First-principles data

When monoclinic CeWO4Cl (Pc, monoclinic) is calculated with DFT (PBE), the atomic volume is 16 Å^3/atom. When it is measured, the volume is 15.78 Å³/atom (298 K, diffraction). When MnGa4 (Im-3m) is calculated with RPBE, the atomic volume is 18 Å^3/atom. We ran revPBE on pyrophanite (manganese titanate) and found that its atomic volume is 11 Å^3/atom. Measurements on it find a volume of 10.89 Å³/atom (diffraction). We ran revTPSS on hexagonal lanthanum oxysulfide (P-3m1, trigonal) and found that its atomic volume is 20 Å^3/atom. Experiment gives it a volume of 19.70 Å³/atom (diffraction).